DFT results

Within DFT-PBEsol, Ag5PS4I2 [Amm2] ((001) biaxial strain, ε = -1%) (remark: without LO-TO splitting) is found to have a highest optical phonon frequency at Γ of 503 cm^-1.

PbGe [P-3m1] was studied in DFT-r2SCAN, where its volume equals 32 Å³/atom.

cubic perovskite CsMgF3 was studied in DFT-PBEsol (remark: doubtful), where its reciprocal of the direction-averaged inverse hole effective mass equals 1.248 m_0.

AuB3P3 [Pm] was studied in DFT-PBE, where its density of states within about 0.2 eV of the Fermi energy equals 0.163 states/eV per atom.

Ga2TeS [R-3m] was studied in PET-OMAD-S (machine-learned potential), where its elastic modulus C44 equals 18.21 GPa, its νH equals 0.363, its longitudinal sound speed in the polycrystalline material equals 3.782 km/s, its vt (polycrystal) equals 1.753 km/s and its Debye temperature from elastic wave velocities equals 213.2 K.

Within DFT-PBE, ZrCrN2 [P-3m1] (remark: not the ground state) is found to have a net magnetic moment μ of 0.6 μB/atom.

InSi2VO8 [I-4m2] was studied in SevenNet-l3i5 (machine-learned potential), where its isotropic shear modulus μ (Hill approximation) equals 61.08 GPa, its Young's modulus (Voigt–Reuss–Hill average) equals 165.8 GPa, its elastic modulus C11 equals 322.2 GPa, its elastic modulus C12 equals 134.6 GPa, its elastic modulus C13 equals 121.2 GPa and its elastic modulus C33 equals 340.9 GPa.

Within DFT-PBEsol, CaAgZn [C2/m] is found to have a theoretical energy band gap of 0.0 eV.

Ta2Nb2AsP3 [Pmm2] was studied in DFT-PBEsol, where its volume equals 16 Å³/atom.

ScBi2AlO6 [R3] was studied in SCAN (remark: doubtful), where its reciprocal of the direction-averaged inverse hole effective mass equals 2.608 m_0.

Within DFT (LDA), zincblende SiGe is found to have a volume of 21 Å³/atom.

SnSiO4 [P2] (-0.8% biaxial strain in the (100) plane) was studied in DFT-PBEsol, where its volume equals 14 Å³/atom.

Within MACE-MPA-0 (machine-learned potential), Hf3Cr3C4 [P3m1] is found to have an E_f of -0.3 eV atom⁻¹.

cubic CsPbCl3 [Pm-3m] was studied in GW (G0W0 from PBE), where its theoretical energy band gap equals 3.2 eV.

Experiment gives GaTe (C2/m) a volume of 29.94 Å³/atom (diffraction). Within DFT (LDA), epsilon-GaTe [P-6m2] is found to have a volume of 29 Å³/atom.

Within rev-vdW-DF2, PbSi5C3Ge3 [P3m1] is found to have an E_f of 0.2 eV atom⁻¹.

In the lab, SiC (R3m) shows a volume of 10.36 Å³/atom (diffraction). Within GFN1-xTB (tight binding), SiC [P-6m2] is found to have a volume of 11 Å³/atom.

PbZn3Se2Te2 [Cm] was studied in PW91, where its reciprocal of the direction-averaged inverse hole effective mass equals 0.576 m_0.

Al4Sb3As [P-43m] was studied in DFT-PBE, where its E_f equals -0.2 eV atom⁻¹.

In experiments on CdZn4S5 (alloy, F-43m), the band gap is 3.25 eV (film, 190 nm, optical absorption). Within revPBE, CdZn4S5 [R3m] is found to have a theoretical direct band gap of 1.990 eV.

Within SevenNet-0 (machine-learned potential), TiTaC2 [P4/mmm] is found to have a compression modulus of 281 GPa.

Within PW91, IrTe2 [C2/m] (-1% biaxial strain in the (001) plane) is found to have a density of states within about 0.2 eV of the Fermi energy of 0.258 states/eV per atom, an E(ε) − E(0) of 2.576 meV/atom and an avg. in-plane stress (+ = tension) of -1.661 GPa.

MnFe2Ni9 [P-3m1] ((0001) biaxial strain, ε = +1.5%) was studied in SevenNet-0 (machine-learned potential), where its volume equals 11 Å³/atom.

Ca2ZrSnO6 [P4/mmm] was studied in DFT-r2SCAN (remark: doubtful), where its reciprocal of the direction-averaged inverse hole effective mass equals 1.189 m_0.

TiSiO4 [Cmmm] (+1.5% [001] uniaxial strain) was studied in revPBE, where its volume equals 10 Å³/atom.

ThSi [P63/mmc] was studied in DFT (LDA), where its density of states within about 0.2 eV of the Fermi energy equals 0.450 states/eV per atom and its mean Fermi velocity ⟨vF⟩ equals 2.720 10⁵ m/s.

Within HSE06@PBE, a two-dimensional crystal of SnSe (+1% equibiaxial in-plane strain) is found to have an E_vac − E_CBM of 3.3 eV.

In the lab, unstrained NaH (Fm-3m) shows a volume of 14.53 Å³/atom (diffraction). Within PBE+D3(BJ), NaCl-type NaH ((001) biaxial strain, ε = +1%) is found to have a volume of 13 Å³/atom.

Within MACE-MPA-0 (machine-learned potential), RbCuTiN2 [P-4m2] (remark: without LO-TO splitting) is found to have a highest optical phonon frequency at Γ of 472 cm^-1.

elpasolite Rb2KFeF6 was studied in DFT-PBEsol, where its max. atomic spin moment ms equals 3.911 μB.

Within DFT-PBE, Ba2Mn2Sb3Bi [Immm] is found to have a longest center-to-vertex distance in the Sb coordination polyhedron of 3.200 Å.

Within SevenNet-0 (machine-learned potential), YGaAl2O6 [Pm] (remark: without LO-TO splitting) is found to have a highest optical phonon frequency at Γ of 822 cm^-1.